LDA run on FeNi in R-3m finished: density of electronic states g(E) within roughly 0.2 eV on either side of the Fermi level = 0.927 states/eV per atom, average Fermi velocity = 3.412 10⁵ m/s, spin polarization near the Fermi level = -57.94 %, largest single-site spin moment (m_max) = 2.522 Bohr magnetons [lab value: FeNi (alloy, Fm-3m): ordered moment = 2.6 μB (for Fe, neutron diffuse scattering)]
r2SCAN+D3(BJ) run on Ag3Cu3SnBi in Pmm2 finished: density of electronic states g(E) within roughly 0.2 eV on either side of the Fermi level = 0.230 states/eV per atom
PBE run on Co4HfZrSi4 in C2/m, (100)-plane biaxial strain: +1.5%, cell clamped out of plane finished: density of electronic states g(E) within roughly 0.2 eV on either side of the Fermi level = 0.607 states/eV per atom, E_strain = 7.880 meV atom⁻¹, mean in-plane normal stress in the tension-positive convention = 5.937 GPa
PBE+D3(BJ) run on 1T-TiSe2, (0001)-plane biaxial strain: +1.5%, cell clamped out of plane finished: density of electronic states g(E) within roughly 0.2 eV on either side of the Fermi level = 0.304 states/eV per atom, average Fermi velocity = 3.836 10⁵ m/s, E_strain = 3.491 meV atom⁻¹, mean in-plane normal stress in the tension-positive convention = 2.038 GPa
PBEsol run on Sr2RuNbO6 in I4/m, under biaxial strain of +1.5% in the (001) plane finished: density of electronic states g(E) within roughly 0.2 eV on either side of the Fermi level = 0.336 states/eV per atom, spin polarization near the Fermi level = -69.00 %, largest single-site spin moment (m_max) = 0.747 Bohr magnetons, E_strain = 5.275 meV atom⁻¹, mean in-plane normal stress in the tension-positive convention = 4.918 GPa
revPBE run on Pb2ZrNbO6 in Fm-3m finished: density of electronic states g(E) within roughly 0.2 eV on either side of the Fermi level = 0.343 states/eV per atom
PBEsol run on ZrVW in Imma, (001)-plane biaxial strain: -1.5%, cell clamped out of plane finished: density of electronic states g(E) within roughly 0.2 eV on either side of the Fermi level = 1.054 states/eV per atom, E_strain = 10.77 meV atom⁻¹, mean in-plane normal stress in the tension-positive convention = -6.872 GPa
LDA run on Ni3Te2 in P2_1/m, under biaxial strain of +1% in the (001) plane finished: density of electronic states g(E) within roughly 0.2 eV on either side of the Fermi level = 0.830 states/eV per atom
PBE+rVV10L run on AuAgCd2Pb2 in F222 (remark: doubtful) finished: density of electronic states g(E) within roughly 0.2 eV on either side of the Fermi level = 0.372 states/eV per atom
r2SCAN run on WVN2 in Pmm2 finished: density of electronic states g(E) within roughly 0.2 eV on either side of the Fermi level = 0.476 states/eV per atom, average Fermi velocity = 4.031 10⁵ m/s
PBEsol run on HfMoN2 in P-6m2, at 6 GPa finished: density of electronic states g(E) within roughly 0.2 eV on either side of the Fermi level = 0.276 states/eV per atom, average Fermi velocity = 2.598 10⁵ m/s
LDA run on HfVMoSi6 in P2 finished: density of electronic states g(E) within roughly 0.2 eV on either side of the Fermi level = 0.356 states/eV per atom
PBE run on NbS2, sheet, -3% equibiaxial in-plane strain finished: density of electronic states g(E) within roughly 0.2 eV on either side of the Fermi level = 0.615 states/eV per atom
PBEsol run on Mg2YCP in P4mm finished: density of electronic states g(E) within roughly 0.2 eV on either side of the Fermi level = 0.110 states/eV per atom
rev-vdW-DF2 run on TaWMoS6, sheet, +2.4% equibiaxial in-plane strain finished: density of electronic states g(E) within roughly 0.2 eV on either side of the Fermi level = 0.254 states/eV per atom
PBE run on TiCoGe2Si2 in R3m finished: density of electronic states g(E) within roughly 0.2 eV on either side of the Fermi level = 0.377 states/eV per atom